Calculated properties

* Li2Ta2P3Cl3 (space group Amm2): MACE-MPA-0 (machine-learned potential) (remark: doubtful: it relaxed to a cell whose proportions differ from the given one's by over 8%) volume 18.5 Å³/atom
* yttrium monoaluminate (space group #74), -1.5% uniaxial deformation along [100]: DFT (PBEsol) volume 10.0 Å³/atom [measured: unstrained YAlO3 (P63/mmc): volume 12.34 Å³/atom (diffraction)]
* WTaSe4 (space group P-6m2): rev-vdW-DF2 volume 21.3 Å³/atom
* AgFeOTe (space group R3m): DFT (PBE) (remark: not the ground state) volume 19.7 Å³/atom
* AgCu2Al3 (space group #10): DFT (PBEsol) volume 14.2 Å³/atom
* RbNaBi2F8 (space group #10): WC volume 16.5 Å³/atom
* Ta2Be (space group #140): DFT (PBEsol) volume 14.5 Å³/atom
* TaNb2WO8 (space group #2), -1% uniaxial deformation along [010]: r2SCAN meta-GGA volume 11.5 Å³/atom